First-principles data

Calculations on a substitutional Cs impurity at the Rb site in RbCdScN2 (Pmm2) (site fraction 1/6) with GGA-PBEsol yield a theoretical largest energy gap near the Fermi level of 0.392 eV and a theoretical energy gap between occupied and unoccupied states of 0.392 eV.
Calculations on arsenic triselenide (C2/m) with PET-MAD-S 1.6+D3(BJ) (machine-learned potential) yield a formation energy from the elements of -0.13 eV atom⁻¹. As measured, As2Se3 (P21/c) has a formation enthalpy of -85.9 kJ/mol (at 298 K, by fluorine combustion calorimetry).
Calculations on a substitutional F impurity at the O site (next to 2 Hf and 1 Ti) in hafnium titanate (P2_12_12) (dopant: F, 12.5%) with GGA-PBEsol yield a total magnetization of the cell of 1 μ_B and a highest spin magnetic moment among all atomic sites of 0.420 μ_B.
With DFT-LDA, we obtain for manganese selenide (P-3m1) a highest spin magnetic moment among all atomic sites of 4.220 μ_B.
Calculations on a 2D sheet of CdNiTiTe4 with DFT-LDA (remark: doubtful) yield a highest spin magnetic moment among all atomic sites of 0.003 μ_B.
With HSE06@PBE, we obtain for the (100) surface of rutile tin dioxide (11.9 Å thick film) an ionisation energy of 9.36 eV. In the lab, SnO2 (rutile, P42/mnm) shows an ionisation energy of 8.5 eV.
Calculations on In2PO5 (P-1) with GGA-PBE yield a theoretical band gap of 2.01 eV.
Calculations on a 2D sheet of MgP2TiS6 (C2) (2 monolayers) with PBE+D3(BJ) (remark: not the ground state) yield a work function Φ of 4.37 eV.
With GGA-PBE, we obtain for a 2D sheet of TiSSe (P6_3mc) (2 monolayers) (remark: doubtful) an electron affinity of 5.90 eV.
With GGA-PBE, we obtain for the (10-10) surface of NiAs-type nickel bismuthide (7.2 Å thick film) a DOS near EF (about ±0.2 eV) of 0.979 states/eV per atom.
With DFT-LDA, we obtain for the (001) surface of wolframite InTaO4 (P2/c) (10.4 Å film) a theoretical band gap of 2.69 eV.
With SevenNet-l3i5+D3(BJ) (machine-learned potential), we obtain for a neutral vacant Sn site (site 1 of 3) in Sn3S5Se (P3m1) (36-atom cell, chemical potentials of the pure elements) a defect formation energy of 3.43 eV.
With r²SCAN, we obtain for a substitutional Si impurity at the Ga site (site 1 of 3) in Ga3Al3P2As4 (P3m1) (site fraction 1/9) a theoretical energy gap between occupied and unoccupied states of 0.000 eV.
Calculations on Mg5ZnAl4N8 (P1) with GGA-PBEsol yield a cell volume per atom of 11.1 Å³ per atom.
Calculations on the (110) surface of chalcopyrite copper aluminum disulfide (7.6 Å thick film) with GGA-PBE yield an E_surf of 0.50 J m-2.
With WC, we obtain for the (010) surface of TiNbO4 (Cmmm) (6.8 Å thick film) (remark: doubtful: it includes the strain energy of another functional's geometry) an E_surf of 0.68 J m-2.
Calculations on the (101) surface of CsFe2As2 (I4/mmm) (7.2 Å film) with r²SCAN (remark: doubtful: it includes the strain energy of another functional's geometry) yield an E_surf of 0.58 J m-2.
With DFT-LDA, we obtain for the (111) surface of AuCu3-type YIn3 (7.9 Å thick film) (remark: doubtful) a DOS near EF (about ±0.2 eV) of 0.641 states/eV per atom.
Calculations on a neutral Pd-on-In antisite in Pd2InSb (P4/mmm) (32-atom cell, from the pure elements) with GGA-PBEsol yield a defect formation energy of 0.13 eV.
Calculations on the (11-20) surface of CdSnS3 (R-3) (13.2 Å thick film) with GGA-PBEsol yield an ionisation energy of 6.35 eV.
Calculations on a neutral vacant Nb site in a sheet of niobium disulfide (36-atom supercell, S-rich conditions) with SevenNet-l3i5 (machine-learned potential) yield a defect formation energy of 2.04 eV.
Calculations on the (001) surface of marcasite iron ditelluride (Pnnm) (3.8 Å thick film) with GGA-PBEsol yield a DOS near EF (about ±0.2 eV) of 1.039 states/eV per atom, a degree of spin polarisation around EF of -29.49 % and a highest spin magnetic moment among all atomic sites of 1.453 μ_B.
With DFT-LDA, we obtain for the (010) surface of Ga3P2As (Imm2) (11.7 Å thick film) an E_surf of 0.98 J m-2.
Calculations on Al substituting for Fe in CaMgFeH6 (F-43m) (1 in 4) with r²SCAN yield a highest spin magnetic moment among all atomic sites of 0.258 μ_B.